Computed values

formula, space group, case, functional, result, expt.
Ta, Im-3m, -, r2SCAN, density of states at the Fermi level 1.219 states/eV per atom; mean Fermi velocity 6.340 10⁵ m/s; shear modulus (Hill average) 69.74 GPa; Young's modulus (Hill average) 187.8 GPa; elastic constant C11 279.8 GPa; elastic constant C12 165.0 GPa, "shear modulus 68.7 GPa (bcc), Young's modulus 186 GPa (wire), C11 266.32 GPa (bcc), C12 161 GPa (bcc)"
hexagonal trinickel nitride, -, -, AM05, density of states within about 0.2 eV of the Fermi level 0.587 states/eV per atom, -
Mn2ZnTe4, "Fd-3m, no. 227", +0.8% isotropic strain within the (110) plane, SevenNet-l3i5 (machine-learned potential), "energy relative to the unstrained cell 0.921 meV/atom; mean in-plane stress, positive in tension 0.667 GPa", -
beta-MoSi2, P6222, -, LDA, volume 13 Å³ per atom, MoSi2 (I4/mmm): volume 13.42 Å³/atom (diffraction)